hexagonal La2O3 (space group P-3m1), (0001) surface
functional: r2SCAN meta-GGA
E_surf: 0.8 J/m²

Ni3Pt4 (10-11) surface (space group #146)
functional: r2SCAN meta-GGA
E_surf: 2.1 J/m²

CaCoH3 (space group #221)
functional: r2SCAN meta-GGA
maximum local magnetic moment: 1.41 μB
μ_0M_s: 0.00 T
energetic preference for ferromagnetism over the lowest-lying alternative ordering: -329 meV per magnetic atom

PbHfF6 (space group #67)
functional: the RPA on formation and cohesion (on r²SCAN's orbitals)
formation energy in the random phase approximation: -3.41 eV per atom
cohesive energy E_coh from ACFDT-RPA: 5.12 eV per atom

CaIrO3 (space group #62)
functional: r2SCAN meta-GGA
maximum local magnetic moment: 0.46 μB
μ_0M_s: 0.20 T
abs(P(EF)): 82 %
energetic preference for ferromagnetism over the lowest-lying alternative ordering: 15 meV per magnetic atom
experiment: CaIrO3 (Cmcm): saturation moment per atom 0.008 μB (polycrystal, 5 K, SQUID magnetometry)

Ni3Bi2S2 (space group P1)
functional: r²SCAN+rVV10
volume: 19 Å³ per atom
experiment: Ni3Bi2S2 (C2/m): volume 18.28 Å³/atom (diffraction)

Mg3SiO4F2 (space group #62)
functional: r2SCAN meta-GGA
calculated band gap: 6.1 eV

Nb2CrZnB4 (space group #47)
functional: r2SCAN meta-GGA
volume: 10 Å³ per atom